Computed values

formula, space group, case, observed, functional, remark, result
Sr3InO, "Pm-3m, no. 221", -, -, DFT-PBEsol, -, DOS within ~0.2 eV of E_F 0.978 states/eV per atom; Voigt–Reuss–Hill shear modulus 17.72 GPa; E_Hill 46.68 GPa; elastic constant C11 51.08 GPa; elastic constant C12 38.38 GPa; elastic constant C44 34.14 GPa
HfAgZn, P4/nmm, -, -, vdW-DF-cx, -, volume 17.3 Å³/atom
BaHfS3, R-3c, -, -, r2SCANh, -, calculated lowest direct bandgap 2.053 eV
hexagonal InGaO3, "P63/mmc, no. 194", +1.6% biaxial strain in the (11-20) plane, -, PET-OMat-S (machine-learned potential), -, "E_strained − E_unstrained 4.847 meV atom⁻¹; average in-plane normal stress (+ tensile, − compressive) 4.009 GPa"
BaAlSiF, P4/nmm, -, -, PET-MAD-S 1.6 (machine-learned potential), -, volume 21.8 Å³/atom
Sn8Si7C, "R3m, no. 160", -, -, DFT-PBEsol, -, elastic constant C44 30.51 GPa; Poisson's ratio (Hill) 0.270; empirically estimated Vickers hardness 5.136 GPa; longitudinal sound speed in the polycrystalline material 4.785 km s⁻¹; isotropic aggregate V_S 2.687 km s⁻¹; Debye temperature from elastic constants 302.4 K
TiReSSe3, "P3m1, no. 156", -, -, HSE06+D3(BJ), -, volume 18.9 Å³/atom
La2CoSn, "R3m, no. 160", -, -, hybrid DFT (HSE06), without LO-TO splitting, highest optical phonon frequency at Γ 190 1/cm
Mg2ZrTiN4, P2/m, -, -, PET-MAD-S 1.6 (machine-learned potential), -, volume 10.7 Å³/atom
cristobalite-type AlPO4, I-4, "+2.25% uniaxial strain along [100], other dimensions held", unstrained AlPO4 (phase not stated): optical gap = 8.1 eV, N12-SX, -, calculated band gap 7.60 eV
Hf2P2Se, P-3m1, -, -, DFT-PBEsol, -, volume 19.6 Å³/atom
gallium antimonide (GaSb), -, -, "band gap = 0.7 eV (zincblende, 300 K)", hybrid DFT (HSE06), -, calculated lowest direct bandgap 0.795 eV
Sb2SeSTe, Cc, -, -, DFT (LDA), doubtful: it relaxed to a cell whose proportions differ from the given one's by over 8%, hole conductivity effective mass (directional harmonic mean) 0.489 m0; Voigt–Reuss–Hill shear modulus 13.14 GPa; E_Hill 33.11 GPa; Poisson's ratio (Hill) 0.260; longitudinal sound speed in the polycrystalline material 2.660 km s⁻¹
ordered K2PdTe0.5Se1.5, "Cm, no. 8", -, -, DFT-PBEsol, -, isotropic aggregate V_S 1.754 km s⁻¹; Debye temperature from elastic constants 192.5 K
Y2H2ClI3, "P3m1, no. 156", -, -, DD-PBE0, -, calculated band gap 4.47 eV
Sc6AlN7, "Immm, no. 71", +0.8% biaxial strain in the (001) plane, -, hybrid DFT (HSE06), -, longest center-to-vertex distance in the N coordination polyhedron 2.264 Å; ε_zz (z normal to the (001) plane) -0.329 %